{"compound": "KNa2As", "space_group": "Fm-3m, No. 225", "method": "PBEsol+D3(BJ)", "bulk elastic modulus [GPa]": 26}
{"compound": "Ti4C2GeSn", "space_group": "P-6m2, No. 187", "method": "DFT (PBEsol)", "electron-phonon resistivity at 300 K [micro-ohm cm]": 18.4}
{"compound": "orthorhombic BaTiO3", "system": "+2.25% shear strain between [001] and [010]", "method": "DFT (PBEsol)", "remark": "without LO-TO splitting", "highest-frequency Γ mode without LO–TO splitting [1/cm]": 524, "lab value": "unstrained BaTiO3 (Amm2): highest zone-centre phonon 532 cm⁻¹ (Raman scattering)"}
{"compound": "CsNaCdO2", "space_group": "C2/m, No. 12", "method": "DFT (PBEsol)", "remark": "doubtful", "orientationally averaged electronic relative permittivity ε_r,∞": 4.200, "directionally averaged long-wavelength refractive index": 2.049}
{"compound": "LaCoH6", "space_group": "R-3m, No. 166", "system": "-1.5% biaxial strain in the (0001) plane", "method": "DFT (PBEsol)", "strain energy [meV atom⁻¹]": 2.231, "average of the two in-plane principal stresses (tension taken as positive) [GPa]": -2.782}
{"compound": "Be3Hg2ZnS6", "space_group": "P3m1", "system": "-1.2% biaxial strain in the (0001) plane", "method": "DFT-LDA", "remark": "doubtful: the gap is so narrow that the bands may be crossed or inverted", "calculated min. direct gap [eV]": 0.134}
{"compound": "LiMoOsAl", "space_group": "F-43m", "method": "r2SCAN+SOC", "formation energy per atom [eV per atom]": -0.34}
{"compound": "SnGeSi4", "space_group": "Imm2, No. 44", "system": "at 2 GPa", "method": "M05-2X", "calculated E_gap [eV]": 2.63}
{"compound": "Zr3Cu4Si2", "space_group": "P-62m, No. 189", "system": "on the lattice of Zr3Cu4Ge2", "method": "HISS", "N(E) within ~0.2 eV of E_F [states/eV per atom]": 0.308}
{"compound": "In4AlAs4Sb", "space_group": "R3m, No. 160", "system": "+0.75% shear strain between [1-100] and [11-20]", "method": "r2SCAN meta-GGA", "remark": "without LO-TO splitting", "highest-frequency Γ mode without LO–TO splitting [1/cm]": 357}
{"compound": "Cd3Hg2SeTe4", "space_group": "R3m, No. 160", "method": "r2SCAN meta-GGA", "lowest q = 0 optical phonon frequency ν_opt (minus sign if imaginary) [1/cm]": 16.37}
{"compound": "GeSi3C4", "space_group": "P-4m2, No. 115", "system": "-1.5% uniaxial strain along [001]", "method": "r2SCAN meta-GGA", "total (electronic + ionic) dielectric constant": 10.0}
{"compound": "D019 Fe3Sn", "space_group": "P63/mmc, No. 194", "system": "-0.5% uniaxial strain along [1-100]", "method": "r2SCAN meta-GGA", "remark": "without LO-TO splitting", "highest-frequency Γ mode without LO–TO splitting [1/cm]": 266}
{"compound": "CoPdZn2N", "space_group": "P4/mmm, No. 123", "method": "OFR2", "mean atomic volume [A^3/atom]": 12.0}
{"compound": "Mg3HgSe4", "space_group": "Cmmm, No. 65", "method": "SevenNet-0 (machine-learned potential)", "lowest q = 0 optical phonon frequency ν_opt (minus sign if imaginary) [1/cm]": 35.13}
{"compound": "Ta2Ru2CN", "space_group": "Pm, No. 6", "method": "PET-OMat-S (machine-learned potential)", "mean atomic volume [A^3/atom]": 12.5}
{"compound": "SrTi2Pt2", "space_group": "I4/mmm, No. 139", "method": "HSE12s", "N(E) within ~0.2 eV of E_F [states/eV per atom]": 0.548}
{"compound": "N", "space_group": "C2/c, No. 15", "system": "-2% uniaxial strain along [001]", "method": "HSE06+D3(BJ)", "calculated min. direct gap [eV]": 9.676, "lab value": "N2 (Pa-3): optical gap 8.5 eV (film, 6 K, VUV absorption)"}
{"compound": "rocksalt GeS", "method": "r2SCAN+rVV10", "mean atomic volume [A^3/atom]": 19.4, "lab value": "GeS (Pnma): volume 20.48 Å³/atom (diffraction)"}
{"compound": "VRuSi", "space_group": "I4mm, No. 107", "system": "on the lattice of MoRuSi", "method": "HISS", "N(E) within ~0.2 eV of E_F [states/eV per atom]": 0.545, "Fermi velocity averaged over the Fermi surface [10⁵ m/s]": 4.118}
{"compound": "WMo3Se8", "space_group": "P-6m2, No. 187", "system": "+1.5% uniaxial strain along [11-20], other dimensions held", "method": "r2SCAN+D3(BJ)", "remark": "without LO-TO splitting", "highest-frequency Γ mode without LO–TO splitting [1/cm]": 354}
{"compound": "W3Ag", "space_group": "Pm-3m, No. 221", "method": "DFT (PBEsol)", "mean atomic volume [A^3/atom]": 15.6}
{"compound": "TaZrMn4", "space_group": "F-43m, No. 216", "method": "r2SCAN meta-GGA", "N(E) within ~0.2 eV of E_F [states/eV per atom]": 0.560, "spin polarization near E_F [%]": 55.77, "largest single-site spin moment (m_max) [Bohr magnetons]": 1.920}
{"compound": "MgSO4", "space_group": "Cmcm", "method": "r2SCAN meta-GGA", "VRH shear modulus G [GPa]": 58.13, "Young's modulus (Voigt–Reuss–Hill average) [GPa]": 140.3, "Hill-averaged Poisson ratio": 0.207, "polycrystalline longitudinal sound velocity [km/s]": 7.177, "polycrystalline transverse sound velocity [km/s]": 4.362}